Calculated properties

(110) Sr$_{2}$ZnPAs surface (space group No. 36), 16.3 Å film / r2SCAN+D3(BJ)-ATM / ionization potential: 2.7 eV
(11$\bar{2}$0) RuCoPbO$_{6}$ surface (space group No. 149), 10.1 Å film / DFT (r2SCAN) (remark: doubtful) / ionization potential: 6.4 eV
SnI$_{2}$ (space group No. 12), 2D sheet, 2 layers / hybrid DFT (HSE06) / ionization potential: 6.2 eV [measured: SnI2 (C2/m): ionisation energy 5.64 eV (film, UPS)]
(010) Ag$_{2}$Cr$_{2}$SiS$_{6}$ surface (space group No. 12), 15.4 Å film / MS1 (remark: not the ground state) / ionization potential: 5.4 eV
(110) Na$_{4}$InBr$_{5}$ surface (space group No. 87), 13.5 Å film / DFT (PBEsol) / ionization potential: 4.3 eV
ordered Hg$_{0.5}$Zn$_{0.5}$Se, slab cut parallel to the (100) plane, about 11 Å thick ({10-10} on the underlying hexagonal axes), with S for the outermost Se / HSEsol / ionization potential: 6.3 eV
(100) PbSn$_{4}$S$_{5}$ surface (space group No. 79), 18.3 Å film / DFT (PBEsol) / ionization potential: 4.3 eV
Na3LaCl6 (space group R-3), (11-20) surface, 10.5 Å film / HSE12s / ionization potential: 7.9 eV
(11$\bar{2}$0) In$_{4}$AlN$_{2}$As$_{3}$ surface (space group No. 160), 3.9 Å film / r2SCAN+rVV10 / ionization potential: 5.4 eV
Pt$_{3}$TiTeSe$_{7}$ (space group No. 8), 2D sheet, 1 layer / optB88-vdW (remark: doubtful) / ionization potential: 5.5 eV
KMnO₄, (001)-oriented slab, thickness ≈ 11 Å / PBEsol+U / ionization potential: 7.4 eV
(010) CuHg$_{2}$InSe$_{4}$ surface (space group No. 8), 6.3 Å film / hybrid DFT (HSE06) / ionization potential: 5.6 eV
(100) tetragonal Ba$_{2}$YTaO$_{6}$ surface, 11.8 Å film / hybrid DFT (HSE06) / ionization potential: 6.5 eV
CaSn2Te3 (space group P-3m1), (10-10) surface, 3.9 Å film / r2SCAN+rVV10 / ionization potential: 4.9 eV
(001) NaP surface (space group No. 19), 10.0 Å film / hybrid DFT (HSE06) / ionization potential: 2.9 eV
Ti$_{2}$TeSe$_{6}$, 2D sheet / r2SCAN+D3(BJ) / ionization potential: 5.6 eV